{"formula": "HfSeTe", "sg": "P3m1, trigonal", "case": "under uniaxial strain of +2.4% in the [11-20] direction", "xc": "r2SCAN+D3(BJ)", "a-axis lattice constant [Å]": 3.866, "lattice parameter c [Å]": 19.46, "mass per unit volume [g/cc]": 7.515, "mean NN distance [Å]": 2.757, "minimum first-shell distance around Te [Å]": 2.855, "distance from Te to its farthest first-shell neighbor [Å]": 2.895}
{"formula": "BeO", "sg": "Pm-3n, cubic", "case": "pressure: 5 GPa", "xc": "LDA (VWN)", "calculated band-gap energy [eV]": 5.21, "observed": "BeO (wurtzite, P63mc) at ambient pressure: band gap 10.6 eV"}
{"formula": "SrCaMo2O8", "sg": "I-4, tetragonal", "xc": "GGA-PBEsol", "bulk modulus K [GPa]": 76}
{"formula": "BaPtO3", "sg": "Cmcm, orthorhombic", "case": "lattice fixed to that of SrPtO3", "xc": "r2SCAN+D3(BJ)", "calculated minimum vertical band gap [eV]": 1.079}